Relaxed structures from a DFT study of interstitial Ni in YOF (R-3m)

They can include metastable forms and reference structures, such as a clean host or a free molecule. Learned potentials proposed many of the starting structures, and made any amorphous part.

A periodic cell (F44NiO44Y44, charge +2, atomic moments summing to 1.9 μB), relaxed in r2SCAN with forces of up to 0.11 eV/Å left:
133
Lattice="-1.8981 -1.0959 12.5995 -11.3886 2.1917 -6.2998 3.7962 -10.9587 -6.2998" pbc="T T T"
O -7.582 -8.765 -10.301
O -5.687 -7.673 -8.598
O -7.603 -4.385 -8.599
Y -5.703 -5.49 -8.059
Y -7.586 -8.761 -8.031
Y -3.805 -8.747 -8.042
F -1.874 -9.855 -6.996
F -7.575 -6.571 -6.968
F -3.793 -6.575 -6.99
F -9.495 -3.272 -6.98
F -7.601 -8.773 -5.6
F -0.004 -8.766 -5.61
F -3.783 -8.747 -5.614
F -9.477 -5.471 -5.595
F -5.664 -5.481 -5.602
F -1.923 -5.487 -5.604
F -7.586 -2.167 -5.606
F -9.486 1.08 -5.619
Y -5.781 -3.335 -4.71
Y -5.692 -9.861 -4.579
Y -7.595 -6.592 -4.566
Y -3.795 -6.582 -4.567
Y 0.008 -6.595 -4.559
Y -9.508 -3.281 -4.557
Y -7.598 0.006 -4.57
Y 1.906 -9.852 -4.541
Y -1.898 -9.847 -4.547
O -5.686 -7.665 -4.012
O -1.905 -7.655 -4
O 1.891 -7.669 -4.002
O -7.577 -4.374 -3.989
O -3.796 -4.195 -4.003
O -5.537 -1.184 -4.008
O -9.475 -1.093 -4.003
Ni -3.796 -2.191 -3.151
O -5.704 -9.857 -2.301
O 1.909 -9.855 -2.282
O -1.892 -9.848 -2.295
O -7.595 -6.566 -2.294
O -3.797 -6.56 -2.306
O 0.003 -6.566 -2.281
O -9.483 -3.291 -2.285
O -5.532 -3.19 -2.296
O -2.055 -3.199 -2.292
O -3.797 -0.188 -2.298
O -11.379 0.001 -2.288
O -7.578 -0.005 -2.31
Y -9.488 -7.654 -1.734
Y -5.706 -7.685 -1.74
Y -1.883 -7.683 -1.729
Y 1.906 -7.666 -1.724
Y -7.599 -4.383 -1.732
Y 0.005 -4.389 -1.731
Y -9.506 -1.099 -1.732
Y -3.797 -4.483 -1.589
Y -5.781 -1.042 -1.593
Y -1.812 -1.047 -1.591
F -7.607 -8.775 -0.704
F -3.799 -8.763 -0.693
F 0.005 -8.772 -0.671
F -9.482 -5.473 -0.699
F -5.714 -5.458 -0.701
F -1.882 -5.465 -0.689
F -7.581 -2.213 -0.697
F -0.006 -2.215 -0.694
F -9.474 1.096 -0.69
F -3.792 -2.193 -0.544
F 0.02 -10.978 0.699
F -9.509 -7.677 0.668
F -5.7 -7.665 0.67
F -1.896 -7.674 0.693
F -7.6 -4.383 0.68
F -3.794 -4.433 0.717
F 0.003 -4.386 0.693
F -9.484 -1.1 0.679
F -5.73 -1.065 0.714
F -1.856 -1.074 0.716
Y -7.601 -8.771 1.724
Y -3.812 -8.754 1.729
Y 0.011 -8.752 1.74
Y -9.498 -5.485 1.73
Y -5.711 -5.485 1.747
Y -11.374 -2.188 1.731
Y -7.602 -2.193 1.749
Y -1.89 -5.486 1.759
Y -3.794 -2.19 1.763
Y 0.013 -2.192 1.753
O -5.698 -9.871 2.281
O -1.898 -9.878 2.305
O 1.9 -9.872 2.293
O -7.605 -6.583 2.281
O -3.802 -6.589 2.294
O 0.009 -6.58 2.301
O -9.501 -3.288 2.288
O -5.697 -3.287 2.271
O -1.893 -3.288 2.293
O -11.396 0.003 2.285
O -7.6 0.012 2.292
O -3.791 0.005 2.294
O -3.791 -8.783 3.999
O -0.009 -8.772 4.012
O -5.7 -5.484 4.005
O -1.891 -5.491 4.008
O -11.405 -2.195 4.003
O -7.598 -2.191 4.006
O -3.794 -2.192 4.028
Y -3.797 -6.591 4.547
Y -9.504 -3.287 4.546
Y -5.697 -3.289 4.536
Y -1.889 -3.286 4.55
Y -7.601 0.008 4.54
Y -1.9 -9.856 4.566
Y -0.003 -6.576 4.579
Y -11.372 -0.006 4.557
Y -3.78 0.007 4.552
F -0.031 -10.957 5.601
F -1.912 -7.692 5.613
F -7.635 -4.405 5.583
F -3.761 -4.414 5.585
F -0.006 -4.379 5.62
F -9.494 -1.094 5.606
F -1.891 -1.096 5.619
F -5.698 -1.045 5.582
F -5.698 -3.284 6.843
F -0.018 -6.575 6.99
F -1.91 -3.266 6.996
F -7.61 -0.014 6.989
Y -3.71 -4.437 7.892
Y -5.694 -0.995 7.888
Y -1.891 -1.096 8.031
O -1.914 -5.474 8.609
O -3.959 -2.288 8.595
O -1.914 -1.105 10.288

A periodic cell (F44NiO44Y44, charge +4), relaxed in r2SCAN:
133
Lattice="-1.8981 -1.0959 12.5995 -11.3886 2.1917 -6.2998 3.7962 -10.9587 -6.2998" pbc="T T T"
O -7.581 -8.762 -10.298
O -5.687 -7.672 -8.611
O -7.606 -4.388 -8.603
Y -3.811 -8.741 -8.068
Y -5.705 -5.497 -8.073
Y -7.572 -8.763 -8.041
F -1.807 -9.859 -7.034
F -3.8 -6.592 -7.001
F -9.458 -3.254 -6.958
F -7.542 -6.56 -6.945
F -7.582 -8.768 -5.6
F -3.746 -8.77 -5.629
F 0.002 -8.75 -5.601
F -9.452 -5.451 -5.58
F -5.594 -5.473 -5.555
F -1.992 -5.483 -5.565
F -7.544 -2.107 -5.569
F -9.525 1.064 -5.642
Y -5.796 -3.342 -4.781
Y -3.787 -6.682 -4.589
Y -7.58 -6.579 -4.557
Y -7.695 0.06 -4.608
Y -1.874 -9.857 -4.531
Y 1.906 -9.845 -4.529
Y 0.012 -6.6 -4.534
Y -9.514 -3.277 -4.539
O -5.68 -7.689 -4.021
O -1.893 -7.666 -3.987
O 1.889 -7.669 -3.991
O -3.799 -3.973 -3.988
O -5.334 -1.3 -3.986
O -9.494 -1.087 -4.001
O -7.551 -4.351 -3.945
Ni -3.797 -2.192 -3.15
O -7.549 -0.015 -2.355
O -5.708 -9.859 -2.306
O 1.924 -9.85 -2.275
O -1.882 -9.84 -2.295
O -7.61 -6.583 -2.289
O 0.028 -6.587 -2.255
O -3.8 -6.539 -2.328
O -9.514 -3.286 -2.271
O -5.334 -3.077 -2.313
O -2.251 -3.09 -2.316
O -3.796 -0.41 -2.312
O -11.375 -0.002 -2.289
Y -9.506 -7.668 -1.744
Y -5.716 -7.698 -1.746
Y -1.874 -7.691 -1.719
Y 1.928 -7.683 -1.709
Y -7.694 -4.435 -1.696
Y 0.096 -4.44 -1.696
Y -9.509 -1.093 -1.734
Y -3.797 -4.502 -1.513
Y -5.798 -1.029 -1.524
Y -1.798 -1.044 -1.521
F -7.633 -8.795 -0.722
F -3.798 -8.777 -0.69
F -9.502 -5.48 -0.701
F -5.749 -5.389 -0.741
F -1.852 -5.408 -0.727
F -7.539 -2.268 -0.741
F -0.048 -2.274 -0.73
F -9.449 1.088 -0.702
F 0.014 -8.801 -0.637
F -3.786 -2.201 -0.437
F -9.544 -7.687 0.643
F -5.71 -7.635 0.634
F 0.053 -11.048 0.737
F -1.899 -7.663 0.689
F -3.791 -4.48 0.738
F -7.628 -4.39 0.687
F 0.011 -4.396 0.704
F -9.453 -1.12 0.655
F -1.827 -1.05 0.735
F -5.758 -1.043 0.733
Y -7.626 -8.753 1.707
Y -3.822 -8.747 1.718
Y 0.019 -8.74 1.744
Y -9.514 -5.483 1.739
Y -5.725 -5.489 1.741
Y -11.372 -2.195 1.731
Y -7.604 -2.201 1.749
Y -9.466 1.078 1.713
Y -1.891 -5.491 1.767
Y -3.793 -2.188 1.793
Y -0.008 -2.193 1.765
O -5.696 -3.288 2.247
O -1.896 -9.9 2.326
O 1.914 -9.856 2.286
O -5.726 -9.849 2.253
O -7.622 -6.587 2.273
O -3.815 -6.599 2.293
O 0.011 -6.579 2.303
O -9.507 -3.285 2.286
O -1.898 -3.288 2.299
O -11.367 -0.003 2.268
O -7.595 0.01 2.299
O -3.78 0.002 2.306
O -3.803 -8.773 3.985
O -0.016 -8.749 4.019
O -5.713 -5.482 3.991
O -1.897 -5.491 3.998
O -11.389 -2.201 3.998
O -7.595 -2.192 3.999
O -3.797 -2.192 4.05
Y -3.822 -6.581 4.529
Y -9.486 -3.286 4.532
Y -5.7 -3.292 4.505
Y -1.889 -3.279 4.549
Y -11.367 -0.01 4.536
Y -7.602 0.012 4.53
Y -1.909 -9.757 4.587
Y -0.026 -6.557 4.585
Y -3.767 0.009 4.556
F -0.101 -10.966 5.552
F -1.951 -7.668 5.627
F -7.665 -4.428 5.564
F -3.733 -4.439 5.564
F -0.038 -4.359 5.642
F -9.506 -1.084 5.592
F -1.865 -1.088 5.61
F -5.703 -1 5.56
F -5.697 -3.28 6.734
F -0.042 -6.568 6.998
F -1.954 -3.212 7.037
F -7.642 -0.076 7.027
Y -3.696 -4.448 7.822
Y -5.693 -0.977 7.811
Y -1.8 -1.046 7.994
O -1.942 -5.463 8.65
O -4.154 -2.399 8.614
O -1.941 -1.129 10.242

A periodic cell (F44NiO44Y44), relaxed in r2SCAN:
133
Lattice="-1.8981 -1.0959 12.5995 -11.3886 2.1917 -6.2998 3.7962 -10.9587 -6.2998" pbc="T T T"
O -7.598 -8.764 -10.306
O -5.677 -7.689 -8.593
O -7.592 -4.387 -8.261
Y -7.595 -8.803 -8.045
Y -3.782 -8.772 -8.034
Y -5.63 -5.515 -7.985
F -1.884 -9.869 -6.984
F -7.6 -6.781 -6.981
F -3.726 -6.613 -7.011
F -9.664 -3.19 -6.978
Ni -7.592 -4.385 -6.288
F -7.588 -8.848 -5.591
F -3.794 -8.778 -5.618
F 0.028 -8.754 -5.601
F -5.52 -5.579 -5.618
F -1.878 -5.483 -5.606
F -7.586 -1.99 -5.614
F -9.498 1.123 -5.605
Y -5.693 -9.879 -4.564
Y -1.899 -9.874 -4.572
Y 1.898 -9.854 -4.554
Y -7.592 -6.649 -4.613
Y -3.77 -6.592 -4.555
Y 0.012 -6.577 -4.553
Y -9.555 -3.254 -4.611
Y -5.628 -3.251 -4.611
Y -7.59 0.034 -4.552
O -7.592 -4.383 -4.317
O -5.693 -7.694 -4.007
O -1.881 -7.687 -4.011
O 1.943 -7.646 -3.962
O -3.769 -4.376 -4.004
O -9.508 -1.079 -4.003
O -5.671 -1.078 -3.999
O -1.916 -9.869 -2.307
O 1.875 -9.882 -2.298
O -5.697 -9.845 -2.299
O -3.802 -6.576 -2.295
O -0.026 -6.586 -2.293
O -7.598 -6.523 -2.331
O -9.45 -3.318 -2.331
O -5.735 -3.313 -2.333
O -1.914 -3.275 -2.285
O -11.389 -0.028 -2.29
O -7.586 -0.004 -2.29
O -3.79 0 -2.278
Y -9.485 -7.664 -1.74
Y -5.703 -7.659 -1.748
Y -1.91 -7.678 -1.735
Y 1.834 -7.71 -1.684
Y -7.59 -4.382 -1.746
Y -3.808 -4.384 -1.743
Y -0.026 -4.37 -1.741
Y -9.484 -1.112 -1.743
Y -5.693 -1.107 -1.742
Y -1.897 -1.088 -1.725
F -3.815 -8.753 -0.684
F -0.07 -8.808 -0.71
F -7.591 -8.73 -0.696
F -9.487 -5.477 -0.654
F -5.7 -5.475 -0.692
F -1.917 -5.478 -0.69
F -7.594 -2.199 -0.691
F -3.822 -2.206 -0.694
F -0.002 -2.184 -0.679
F -9.483 1.066 -0.691
F 0.002 -10.966 0.691
F 1.721 -7.768 0.686
F -9.489 -7.666 0.693
F -1.907 -7.671 0.689
F -5.722 -7.648 0.699
F -7.594 -4.387 0.657
F -3.812 -4.386 0.688
F -0.07 -4.348 0.715
F -9.491 -1.137 0.701
F -5.706 -1.108 0.684
F -1.91 -1.091 0.688
Y -7.599 -8.753 1.747
Y -3.797 -8.762 1.735
Y -9.491 -5.482 1.74
Y -5.702 -5.482 1.742
Y -1.915 -5.474 1.738
Y -7.597 -2.202 1.743
Y -3.801 -2.191 1.73
Y -0.014 -2.189 1.738
Y -0.025 -8.782 1.751
Y -11.379 -2.206 1.752
O -1.909 -9.87 2.302
O 1.896 -9.889 2.3
O -5.694 -9.837 2.293
O -3.801 -6.575 2.289
O -0.027 -6.567 2.303
O -7.635 -6.545 2.335
O -9.485 -3.346 2.336
O -5.701 -3.293 2.288
O -1.919 -3.281 2.301
O -11.386 -0.021 2.302
O -7.595 -0.01 2.281
O -3.801 -0.003 2.281
O -3.775 -8.776 4.002
O 0.008 -8.764 4.016
O -5.668 -5.491 4.001
O -1.893 -5.482 4.014
O -11.388 -2.172 4.011
O -7.59 -2.169 4.003
O -3.785 -2.187 4.001
Y -1.892 -9.866 4.573
Y -3.779 -6.583 4.566
Y 0.007 -6.574 4.561
Y -5.669 -3.275 4.553
Y -1.897 -3.295 4.568
Y -9.49 -3.219 4.618
Y -11.39 0.013 4.568
Y -7.596 0.012 4.56
Y -3.809 -0.008 4.561
F 0.012 -10.95 5.62
F -1.881 -7.673 5.615
F -3.788 -4.386 5.614
F 0.027 -4.408 5.604
F -7.414 -4.287 5.619
F -5.695 -1.091 5.612
F -1.901 -1.108 5.614
F -9.493 -1.017 5.595
F 0.006 -6.58 6.993
F -1.879 -3.304 6.986
F -5.623 -3.249 7.014
F -7.589 0.01 6.989
Y -3.783 -4.379 8.038
Y -5.681 -1.09 8.042
Y -1.893 -1.112 8.042
O -1.891 -5.482 8.598
O -3.777 -2.188 8.61
O -1.894 -1.089 10.322

A periodic cell (F44NiO44Y44, charge +1, atomic moments summing to 1 μB), relaxed in r2SCAN:
133
Lattice="-1.8981 -1.0959 12.5995 -11.3886 2.1917 -6.2998 3.7962 -10.9587 -6.2998" pbc="T T T"
O -7.599 -8.762 -10.308
O -5.682 -7.686 -8.601
O -7.591 -4.388 -8.309
Y -5.61 -5.531 -8.052
Y -7.596 -8.787 -8.039
Y -3.783 -8.779 -8.036
F -1.89 -9.866 -6.984
F -7.601 -6.674 -6.955
F -3.762 -6.594 -7
F -9.548 -3.25 -6.941
Ni -7.593 -4.383 -6.298
F -5.64 -5.517 -5.659
F -7.592 -8.814 -5.596
F -3.799 -8.769 -5.617
F 0.017 -8.753 -5.602
F -9.565 -5.518 -5.649
F -1.89 -5.48 -5.61
F -7.586 -2.095 -5.645
F -9.494 1.111 -5.611
Y -5.687 -9.878 -4.565
Y -1.901 -9.865 -4.57
Y 1.896 -9.866 -4.572
Y -7.596 -6.673 -4.554
Y -3.787 -6.584 -4.565
Y -0.002 -6.569 -4.568
Y -5.61 -3.233 -4.552
Y -7.589 0.02 -4.561
Y -9.576 -3.235 -4.547
O -7.595 -4.378 -4.286
O -5.695 -7.683 -4.005
O -1.896 -7.67 -4.012
O 1.932 -7.65 -3.983
O -3.781 -4.38 -4.005
O -9.503 -1.08 -3.999
O -5.678 -1.08 -3.997
O -5.697 -9.851 -2.296
O -1.906 -9.86 -2.301
O 1.881 -9.878 -2.303
O -3.805 -6.573 -2.297
O -0.016 -6.579 -2.295
O -7.598 -6.529 -2.315
O -9.456 -3.31 -2.311
O -5.728 -3.308 -2.316
O -1.901 -3.289 -2.288
O -11.389 -0.009 -2.288
O -7.587 -0.005 -2.292
O -3.792 0.002 -2.284
Y -9.497 -7.67 -1.73
Y -5.694 -7.666 -1.733
Y -1.917 -7.672 -1.735
Y 1.813 -7.725 -1.748
Y -7.59 -4.38 -1.722
Y -3.795 -4.389 -1.732
Y -0.01 -4.375 -1.734
Y -9.486 -1.092 -1.728
Y -5.693 -1.093 -1.728
Y -1.896 -1.094 -1.73
F -3.808 -8.756 -0.686
F -0.038 -8.789 -0.703
F -7.593 -8.742 -0.698
F -9.489 -5.476 -0.655
F -5.698 -5.477 -0.689
F -1.906 -5.479 -0.689
F -7.593 -2.194 -0.687
F -3.813 -2.205 -0.697
F 0.002 -2.19 -0.683
F -9.489 1.081 -0.688
F 0.001 -10.96 0.689
F -9.491 -7.668 0.686
F -5.716 -7.658 0.695
F -1.899 -7.669 0.687
F -7.594 -4.386 0.655
F -3.805 -4.387 0.685
F -0.036 -4.364 0.702
F -9.49 -1.122 0.699
F -5.702 -1.103 0.684
F -1.907 -1.093 0.684
Y -7.599 -8.77 1.728
Y -3.795 -8.765 1.733
Y -0.014 -8.771 1.739
Y -9.493 -5.483 1.719
Y -5.692 -5.477 1.727
Y -1.917 -5.478 1.736
Y -11.39 -2.197 1.733
Y -7.586 -2.193 1.73
Y -3.801 -2.192 1.731
Y -0.014 -2.179 1.736
O -5.695 -9.854 2.288
O -1.897 -9.858 2.296
O 1.892 -9.879 2.299
O -7.628 -6.552 2.311
O -3.802 -6.575 2.289
O -0.016 -6.568 2.303
O -9.486 -3.335 2.315
O -5.702 -3.294 2.288
O -1.908 -3.284 2.296
O -11.387 -0.012 2.297
O -7.593 -0.007 2.285
O -3.801 -0.002 2.284
O -3.788 -8.771 4.004
O 0.007 -8.761 4.012
O -5.679 -5.487 3.997
O -1.893 -5.48 4.012
O -11.389 -2.18 4.005
O -7.587 -2.176 4
O -3.798 -2.196 4.004
Y -1.894 -9.863 4.569
Y -3.778 -6.577 4.565
Y -0.003 -6.577 4.573
Y -5.681 -3.283 4.561
Y -1.9 -3.289 4.567
Y -9.487 -3.191 4.554
Y -11.396 0.015 4.566
Y -7.588 0.017 4.563
Y -3.811 -0.016 4.562
F 0.006 -10.952 5.615
F -1.89 -7.669 5.615
F -3.796 -4.386 5.614
F 0.02 -4.395 5.605
F -7.517 -4.342 5.649
F -5.697 -1.095 5.611
F -1.902 -1.099 5.612
F -9.492 -1.049 5.598
F 0.002 -6.577 6.988
F -5.656 -3.265 7.003
F -1.887 -3.298 6.985
F -7.589 0.005 6.987
Y -3.779 -4.383 8.035
Y -5.68 -1.08 8.038
Y -1.903 -1.113 8.037
O -1.89 -5.482 8.597
O -3.789 -2.195 8.601
O -1.898 -1.089 10.315

A periodic cell (F44NiO44Y44, charge +3, atomic moments summing to 1 μB), relaxed in r2SCAN with forces of up to 0.10 eV/Å left:
133
Lattice="-1.8981 -1.0959 12.5995 -11.3886 2.1917 -6.2998 3.7962 -10.9587 -6.2998" pbc="T T T"
O -7.575 -8.763 -10.293
O -5.69 -7.666 -8.605
O -7.61 -4.388 -8.608
Y -3.82 -8.731 -8.053
Y -5.71 -5.484 -8.069
Y -7.579 -8.757 -8.034
F -1.816 -9.859 -7.03
F -3.81 -6.575 -6.997
F -9.496 -3.282 -6.982
F -7.545 -6.552 -6.944
F -7.605 -8.76 -5.59
F -3.755 -8.758 -5.628
F 0.014 -8.768 -5.603
F -9.461 -5.462 -5.577
F -1.981 -5.484 -5.568
F -7.624 -2.167 -5.627
F -9.483 1.089 -5.618
F -5.603 -5.439 -5.544
Y -5.804 -3.272 -4.753
Y -5.675 -9.872 -4.586
Y -3.788 -6.654 -4.593
Y -7.583 -6.57 -4.561
Y -9.52 -3.278 -4.554
Y -7.627 0.024 -4.584
Y -1.878 -9.863 -4.542
Y 1.914 -9.859 -4.532
Y 0.024 -6.612 -4.547
O -5.633 -1.124 -4.052
O -5.68 -7.675 -4.025
O -1.897 -7.673 -4.003
O 1.894 -7.677 -3.995
O -3.776 -3.974 -3.963
O -9.482 -1.097 -3.994
O -7.554 -4.342 -3.946
Ni -3.798 -2.191 -3.15
O 1.916 -9.852 -2.275
O -5.697 -9.849 -2.305
O -1.882 -9.846 -2.301
O -7.601 -6.578 -2.295
O 0.006 -6.589 -2.275
O -3.787 -6.521 -2.347
O -9.514 -3.292 -2.274
O -5.353 -3.062 -2.338
O -3.818 -0.408 -2.335
O -11.383 0.002 -2.283
O -7.613 0.021 -2.3
O -1.958 -3.26 -2.247
Y -9.499 -7.677 -1.739
Y -5.7 -7.683 -1.749
Y -1.879 -7.692 -1.728
Y 1.914 -7.671 -1.713
Y -7.671 -4.425 -1.703
Y 0.034 -4.408 -1.717
Y -9.522 -1.091 -1.728
Y -5.83 -1.013 -1.586
Y -3.736 -4.472 -1.545
Y -1.789 -1.112 -1.548
F -5.716 -5.384 -0.755
F -7.622 -8.784 -0.724
F -3.796 -8.73 -0.715
F -9.477 -5.488 -0.71
F -1.868 -5.509 -0.663
F -7.55 -2.263 -0.742
F 0.032 -2.215 -0.673
F -9.487 1.111 -0.678
F 0.01 -8.805 -0.638
F -3.706 -2.246 -0.486
F -9.537 -7.695 0.644
F -5.704 -7.634 0.638
F -1.898 -7.708 0.715
F -3.789 -4.47 0.734
F -7.609 -4.393 0.683
F 0.002 -4.391 0.702
F -9.453 -1.115 0.659
F -5.726 -1.066 0.696
F -1.825 -1.062 0.735
F 0.022 -11.055 0.755
Y -7.608 -8.768 1.713
Y 0.007 -8.755 1.749
Y -3.815 -8.746 1.728
Y -9.504 -5.489 1.733
Y -5.714 -5.484 1.74
Y -11.357 -2.197 1.727
Y -7.595 -2.199 1.746
Y -1.892 -5.494 1.769
Y -3.787 -2.196 1.776
Y 0.014 -2.192 1.761
O -1.906 -9.917 2.346
O 1.908 -9.859 2.294
O -5.7 -9.85 2.275
O -7.61 -6.587 2.274
O -3.812 -6.593 2.3
O 0.003 -6.589 2.305
O -9.497 -3.29 2.282
O -5.693 -3.285 2.257
O -1.892 -3.291 2.303
O -11.365 0.003 2.274
O -7.59 0.009 2.284
O -3.781 -0.006 2.302
O -3.797 -8.765 4.002
O -0.014 -8.763 4.025
O -5.709 -5.475 3.996
O -1.901 -5.489 4.016
O -11.398 -2.191 3.994
O -7.598 -2.189 3.996
O -3.798 -2.195 4.042
Y -3.816 -6.576 4.542
Y -9.505 -3.287 4.538
Y -5.704 -3.284 4.523
Y -7.599 0.015 4.53
Y -1.906 -9.785 4.592
Y -0.019 -6.567 4.585
Y -1.896 -3.281 4.553
Y -11.359 -0.01 4.554
Y -3.776 0.004 4.559
F -0.09 -11 5.545
F -1.939 -7.681 5.628
F -7.667 -4.418 5.564
F -3.766 -4.415 5.604
F -0.038 -4.364 5.641
F -9.493 -1.089 5.596
F -1.881 -1.087 5.616
F -5.701 -1.009 5.566
F -5.786 -3.233 6.785
F -0.004 -6.59 6.977
F -1.943 -3.216 7.041
F -7.624 0.029 6.963
Y -5.755 -1.007 7.844
Y -3.662 -4.466 7.887
Y -1.818 -1.054 8.002
O -1.878 -5.5 8.599
O -4.14 -2.418 8.639
O -1.937 -1.138 10.245

A periodic cell (F44NiO44Y44, charge -2), relaxed in r2SCAN:
133
Lattice="-1.8981 -1.0959 12.5995 -11.3886 2.1917 -6.2998 3.7962 -10.9587 -6.2998" pbc="T T T"
O -7.575 -8.76 -10.289
O -5.684 -7.667 -8.568
O -7.583 -4.388 -8.587
Y -7.576 -8.767 -8.024
Y -3.772 -8.792 -8.024
Y -5.677 -5.472 -8.004
F -1.907 -9.828 -6.957
F -7.591 -6.575 -6.989
F -3.78 -6.574 -6.981
F -9.484 -3.306 -6.996
F -1.837 -5.52 -5.655
F -7.568 -8.756 -5.623
F -3.805 -8.782 -5.608
F 0.028 -8.761 -5.604
F -9.491 -5.485 -5.635
F -5.698 -5.497 -5.623
F -7.627 -2.199 -5.643
F -9.501 1.128 -5.612
Y -5.683 -9.862 -4.553
Y -1.886 -9.876 -4.581
Y 1.916 -9.864 -4.555
Y -3.79 -6.603 -4.568
Y 0.025 -6.592 -4.565
Y -7.575 -6.547 -4.56
Y -9.46 -3.293 -4.573
Y -7.637 0.033 -4.567
Y -5.59 -3.213 -4.49
O -3.737 -4.503 -4.08
O -5.849 -0.999 -4.093
O -5.7 -7.682 -4.002
O -1.875 -7.686 -4.02
O 1.923 -7.676 -4.004
O -7.61 -4.394 -4.011
O -9.509 -1.099 -4.011
Ni -3.403 -2.403 -3.123
O -5.681 -9.866 -2.28
O -1.89 -9.864 -2.296
O 1.907 -9.866 -2.28
O -7.582 -6.595 -2.285
O -3.793 -6.619 -2.292
O 0.013 -6.59 -2.299
O -9.498 -3.283 -2.299
O -1.788 -3.341 -2.25
O -11.373 0.004 -2.287
O -7.602 0.011 -2.282
O -5.832 -3.396 -2.195
O -3.758 0.183 -2.185
Y -5.552 -1.169 -1.819
Y -9.472 -7.671 -1.736
Y -5.684 -7.676 -1.728
Y -1.895 -7.672 -1.745
Y 1.906 -7.675 -1.73
Y -7.634 -4.408 -1.727
Y -3.824 -4.395 -1.704
Y 0.026 -4.392 -1.737
Y -9.448 -1.093 -1.735
Y -1.889 -1.052 -1.701
F -7.567 -8.759 -0.662
F -3.784 -8.763 -0.685
F 0.004 -8.763 -0.697
F -9.495 -5.495 -0.664
F -1.884 -5.516 -0.673
F -7.622 -2.19 -0.657
F 0.044 -2.175 -0.662
F -9.493 1.094 -0.671
F -5.697 -5.538 -0.642
F -3.782 -2.198 -0.507
F 0.023 -10.938 0.673
F -9.447 -7.66 0.717
F -5.679 -7.685 0.707
F -1.889 -7.677 0.677
F -7.586 -4.398 0.701
F -3.783 -4.414 0.716
F 0.007 -4.382 0.674
F -9.485 -1.089 0.697
F -5.698 -1.082 0.707
F -1.865 -1.071 0.718
Y -3.77 -8.791 1.737
Y -0.001 -8.785 1.732
Y -9.468 -5.478 1.747
Y -5.675 -5.489 1.734
Y -1.88 -5.487 1.72
Y -11.351 -2.197 1.737
Y -7.573 -2.182 1.714
Y 0.008 -2.189 1.736
Y -7.574 -8.753 1.757
Y -3.787 -2.185 1.755
O -5.692 -9.84 2.307
O -1.886 -9.837 2.295
O 1.915 -9.844 2.286
O -7.571 -6.569 2.315
O -3.775 -6.582 2.29
O 0.012 -6.577 2.273
O -9.464 -3.289 2.296
O -5.683 -3.29 2.278
O -1.883 -3.286 2.29
O -11.363 -0.005 2.295
O -7.587 0.003 2.301
O -3.781 0.003 2.305
O -3.796 -8.749 4.015
O 0.036 -8.748 4.003
O -5.674 -5.478 4.011
O -1.874 -5.48 3.992
O -11.361 -2.191 4.011
O -7.581 -2.187 4.003
O -3.78 -2.194 4.028
Y 0.019 -6.568 4.55
Y -1.884 -9.802 4.572
Y -3.782 -6.578 4.552
Y -9.468 -3.29 4.584
Y -5.693 -3.282 4.551
Y -1.868 -3.289 4.558
Y -11.379 0.003 4.566
Y -7.575 0 4.585
Y -3.797 0 4.59
F -1.856 -7.641 5.615
F -7.596 -4.389 5.597
F -3.743 -4.405 5.572
F 0.032 -4.395 5.605
F -9.489 -1.089 5.61
F -5.689 -1.075 5.602
F -1.877 -1.096 5.611
F 0.068 -10.909 5.662
F -5.666 -3.298 6.811
F -1.82 -3.31 6.942
F 0.042 -6.582 6.981
F -7.6 0.04 6.965
Y -3.7 -4.431 7.929
Y -1.861 -1.074 8.032
Y -5.698 -1.211 8.109
O -3.652 -2.17 8.521
O -1.825 -5.513 8.571
O -1.846 -1.065 10.313
